Simulation summary

| Crystal | Space group | Theory | Remark | Result | expt. |
|---|---|---|---|---|---|
| Ba2LaSbO6 | R-3 | HSE06 | - | calculated E$_{g}$ (direct) 6.00 eV; density 6.54 g/cc; E$_{hull}$ (compound itself excluded from the hull) -58 meV atom⁻¹ | - |
| B2C | Cm | HSE06 | - | calculated E$_{g}$ (direct) 3.72 eV; density 1.96 g/cc; E$_{hull}$ (compound itself excluded from the hull) 348 meV atom⁻¹ | - |
| KCaF$_{3}$ | Pnma, #62 | HSE06 | - | calculated E$_{g}$ (direct) 8.99 eV | band gap = 10.86 eV |
| LaIrF$_{6}$ | R$\bar{3}$m, #166 | HSE06 | - | calculated E$_{g}$ (direct) 4.51 eV | - |
| Cs2KBiF6 | Fm-3m | HSE06 | - | calculated E$_{g}$ (direct) 6.49 eV | - |
| LuBiCd2O6 | R-3 | HSE06 | - | calculated E$_{g}$ (direct) 2.60 eV | - |
| Ag$_{3}$Cu$_{3}$Mn$_{2}$O$_{10}$ | C2/m, #12 | r²SCAN+U | - | calculated E$_{g}$ (direct) 0.72 eV | - |
| Li$_{4}$CuAlSe$_{4}$ | Pmmn, #59 | HSE06 | - | calculated E$_{g}$ (direct) 3.07 eV | - |
| scheelite-type PrAsO$_{4}$ | - | HSE06 | 4f levels left out | calculated E$_{g}$ (direct) 6.42 eV | - |
| BaMg$_{5}$Sb$_{4}$ | P$\bar{3}$m1, #164 | HSEsol | - | calculated E$_{g}$ (direct) 1.69 eV; density 4.35 g/cc; E$_{hull}$ (compound itself excluded from the hull) 7 meV atom⁻¹ | - |
| Fe$_{2}$OCl$_{4}$·4H$_{2}$O | P$\bar{4}$2m, #111 | r²SCAN+U+rVV10 | - | calculated E$_{g}$ (direct) 3.24 eV | - |
| Sr2NiTeO6 | P-1 | HSE06 | - | calculated E$_{g}$ (direct) 3.71 eV | Sr2NiTeO6 (C2/m): band gap = 3.71 eV (powder, 298 K, diffuse reflectance) |